Computed values

Task: estimate the HSE06 result for Pb2MgS3 (P-3m1).
Answer: formation energy -0.85 eV/atom

Q: What does PBEsol give for Ti4CO (P2/m, #10)?
A: The formation energy is -1.31 eV/atom.

Task: estimate the vdW-DF3-opt1 result for Sr2Ge4Sb3As (Cm, #8) (remark: doubtful: it includes the strain energy of another functional's geometry).
Answer: formation energy -0.36 eV/atom

Q: What does PBEsol give for ZrMgF6 (R-3, #148)?
A: The formation energy is -3.69 eV/atom.

Task: estimate the OFR2 result for BiTi2NaO6 (R3, #146) (remark: doubtful: it includes the strain energy of another functional's geometry).
Answer: formation energy -2.54 eV/atom

Task: estimate the PET-OMat-S (machine-learned potential) result for In2CoSr (Cmcm, #63).
Answer: formation energy -0.16 eV/atom

Q: What does vdW-DF3-opt1 give for Ba2MgInAu4Zn4 (C2/m) (remark: doubtful: it includes the strain energy of another functional's geometry)?
A: The formation energy is -0.47 eV/atom.

Task: estimate the r2SCAN result for Zn3Au2La (P6/mmm, #191).
Answer: formation energy -0.54 eV/atom

Task: estimate the HSE06 result for V2WTaGe2 (P4mm, #99).
Answer: formation energy -0.28 eV/atom

Task: estimate the PBEsol result for AlAu2Zr (P6_3/mmc, #194).
Answer: formation energy -0.60 eV/atom

Task: estimate the PBEsol result for ZrHfAg (P4/nmm).
Answer: formation energy -0.05 eV/atom

Task: estimate the HSE06 result for Ti2Y2SiGe (Imma, #74).
Answer: formation energy -0.76 eV/atom

Q: What does PBEsol+D3(BJ) give for In2Al4P5Sb (P3m1) (remark: doubtful: it includes the strain energy of another functional's geometry)?
A: The formation energy is -0.28 eV/atom.

Task: estimate the PBEsol+D3 result for Mg3Te2Cl2 (I213).
Answer: formation energy -1.38 eV/atom

Q: What does PBEsol give for Ba4AsSe2Cl (P2/m)?
A: The formation energy is -1.89 eV/atom.

Task: estimate the LDA result for Al3B2As5 (R3m).
Answer: formation energy -0.06 eV/atom

Q: What does PBEsol give for HfZrZnIn (I4/mmm)?
A: The formation energy is -0.27 eV/atom.

Q: What does PBEsol give for In2Bi2S5O (P1, #1)?
A: The formation energy is -0.58 eV/atom.

Task: estimate the PBEsol result for HfAu2In (P4/mmm).
Answer: formation energy -0.38 eV/atom

Task: estimate the PBEsol result for GaRhLa2 (P4/mmm, #123).
Answer: formation energy -0.55 eV/atom

Q: What does r²SCAN+rVV10 give for Y2Si2O7 (Fd-3m)?
A: The formation energy is -3.44 eV/atom.

Task: estimate the MS2 result for Sc2Se3 (R-3c) (remark: doubtful: it includes the strain energy of another functional's geometry).
Answer: formation energy -1.80 eV/atom

Task: estimate the r2SCAN result for ordered Sn0.6Si0.2Ge0.2 (R3m, #160).
Answer: formation energy 0.10 eV/atom

Task: estimate the TM result for Sn4CuNi (P4/mmm, #123).
Answer: formation energy -0.16 eV/atom

Task: estimate the LAK result for TiGeSi (F222).
Answer: formation energy -0.31 eV/atom

Q: What does PET-OMAD-S (machine-learned potential) give for Mg3BeS2Se2 (R3m, #160)?
A: The formation energy is -1.18 eV/atom.

Task: estimate the HSE06 result for beta-Nb2N (P-31m).
Answer: formation energy -1.06 eV/atom
Experiment gives it a formation enthalpy of -255.6 kJ/mol (298.15 K, combustion bomb calorimetry).

Q: What does r²SCAN+D3(BJ)-ATM give for MgK2GeO4 (I-4, #82)?
A: The formation energy is -2.24 eV/atom.

Task: estimate the MACE-MPA-0 (machine-learned potential) result for MnCr2Zr (F-43m, #216).
Answer: formation energy 0.13 eV/atom

Task: estimate the PBEsol result for PbSnCl4 (P-1, #2).
Answer: formation energy -1.13 eV/atom

Task: estimate the MACE-MPA-0 (machine-learned potential) result for CoKCs2H6 (Fm-3m, #225).
Answer: formation energy -0.22 eV/atom

Q: What does PBEsol give for LiPd2Au9 (P-3m1)?
A: The formation energy is -0.17 eV/atom.